## TiSi [Cmmm], +4.5% biaxial strain in the (010) plane
RPBE results
remark: without LO-TO splitting
highest Γ-point phonon frequency: 309 1/cm

## Hf2Si2PI [P4mm]
DFT-PBE results
remark: without LO-TO splitting
highest Γ-point phonon frequency: 319 1/cm

## SrSe [Fm-3m], on the lattice of CaSe
MACE-MPA-0 (machine-learned potential) results
remark: without LO-TO splitting
highest Γ-point phonon frequency: 168 1/cm
experimental value: unstrained SrSe (Fm-3m): zone-centre TO phonon = 141 cm⁻¹

## CoNi2Si [Fm-3m, no. 225]
SevenNet-l3i5 (machine-learned potential) results
remark: without LO-TO splitting
highest Γ-point phonon frequency: 230 1/cm

## MgZrCSe [P3m1]
DFT-PBEsol results
remark: without LO-TO splitting
highest Γ-point phonon frequency: 766 1/cm

## LiRh [P-6m2, no. 187], -1% biaxial strain parallel to (0001)
SevenNet-l3i5 (machine-learned potential) results
remark: without LO-TO splitting
highest Γ-point phonon frequency: 350 1/cm

## IrCo3GeSi3 [R3, no. 146]
DFT-PBEsol results
remark: without LO-TO splitting
highest Γ-point phonon frequency: 409 1/cm

## ordered Sc0.5In0.5N [P-3m1, no. 164], -1.2% axial strain in the [0001] direction
DFT-PBE results
remark: without LO-TO splitting
highest Γ-point phonon frequency: 610 1/cm

## fluorite-type PtAl2
DFT-PBEsol results
remark: without LO-TO splitting
highest Γ-point phonon frequency: 298 1/cm

## CdHgSeTe [R3m, no. 160], +1% biaxial strain parallel to (0001)
DFT-PBE results
remark: without LO-TO splitting
highest Γ-point phonon frequency: 147 1/cm

## calcite-type AlBO3
CHGNet 0.3.0 (machine-learned potential) results
remark: without LO-TO splitting
highest Γ-point phonon frequency: 1113 1/cm

## InGaNSb [P3m1, no. 156]
DFT-PBEsol results
remark: without LO-TO splitting
highest Γ-point phonon frequency: 536 1/cm

## Co5Pd3 [C2/m, no. 12]
MEAM (force field) results
remark: without LO-TO splitting
highest Γ-point phonon frequency: 339 1/cm

## TaNb2WGe4 [R3m, no. 160]
PET-OMAD-S (machine-learned potential) results
remark: without LO-TO splitting
highest Γ-point phonon frequency: 259 1/cm

## NbSiC2 [P63mc, no. 186]
PET-MAD-S 1.6 (machine-learned potential) results
remark: without LO-TO splitting
highest Γ-point phonon frequency: 773 1/cm

## RhCoAl2 [P4/mmm], +1.5% uniaxial strain along [100], other dimensions held
DFT-PBE results
remark: without LO-TO splitting
highest Γ-point phonon frequency: 361 1/cm

## TaW [Cmmm, no. 65], -3% axial strain in the [010] direction
DFT-PBEsol results
remark: without LO-TO splitting
highest Γ-point phonon frequency: 199 1/cm

## YTaO4 [P-4m2, no. 115]
DFT (LDA) results
remark: without LO-TO splitting
highest Γ-point phonon frequency: 683 1/cm
experimental value: YTaO4 (C2/c): highest zone-centre phonon = 825 cm⁻¹ (powder, Raman at room temperature)

## LiFe2AgO6 [R32]
PET-OMat-S (machine-learned potential) results
remark: without LO-TO splitting
highest Γ-point phonon frequency: 509 1/cm

## ordered Hg0.2Zn0.8Te [I-4, no. 82]
Stillinger-Weber (force field) results
remark: without LO-TO splitting
highest Γ-point phonon frequency: 274 1/cm

## In2NCl [R3m, no. 160]
PET-OMAD-S+D3(BJ) (machine-learned potential) results
remark: without LO-TO splitting
highest Γ-point phonon frequency: 539 1/cm

## SrMg2CdH8 [P-3m1, no. 164]
PET-OMat-S (machine-learned potential) results
remark: without LO-TO splitting
highest Γ-point phonon frequency: 1366 1/cm

## Ni3CuSn2 [P-6m2, no. 187]
MACE-MPA-0 (machine-learned potential) results
remark: without LO-TO splitting
highest Γ-point phonon frequency: 230 1/cm

## magnesite (MgCO3)
DFT-PBEsol results
remark: without LO-TO splitting
highest Γ-point phonon frequency: 1448 1/cm
experimental value: highest zone-centre phonon = 1446 cm⁻¹ (single crystal, Raman)

## NaLaTi2O6 [P4/mmm, no. 123]
DFT-PBE results
remark: without LO-TO splitting
highest Γ-point phonon frequency: 749 1/cm

## ordered SnTe0.5S0.5 [P4/mmm, no. 123]
DFT (LDA) results
remark: without LO-TO splitting
highest Γ-point phonon frequency: 106 1/cm

## As2S3 [C2/m, no. 12], in the unit cell of As2Se3
PET-OMAD-S+D3(BJ) (machine-learned potential) results
remark: without LO-TO splitting
highest Γ-point phonon frequency: 333 1/cm

## SnSSe, 2D form
MACE-MPA-0 (machine-learned potential) results
remark: without LO-TO splitting
highest Γ-point phonon frequency: 329 1/cm

## GaB3P4 [P-43m]
GFN1-xTB (tight binding) results
remark: without LO-TO splitting
highest Γ-point phonon frequency: 649 1/cm

## NbP [I41md, no. 109]
DFT-PBE results
remark: without LO-TO splitting
highest Γ-point phonon frequency: 381 1/cm
experimental value: highest zone-centre phonon = 389.2 cm⁻¹ (non-centrosymmetric body-centred tetragonal (NbAs type), single crystal, 300 K, polarized micro-Raman)

## Rb2TaNbO6 [Fm-3m, no. 225]
DFT-PBE results
remark: without LO-TO splitting
highest Γ-point phonon frequency: 816 1/cm

## Mg2TiSiO6 [R3], +2% uniaxial strain along [0001]
MACE-MPA-0 (machine-learned potential) results
remark: without LO-TO splitting
highest Γ-point phonon frequency: 715 1/cm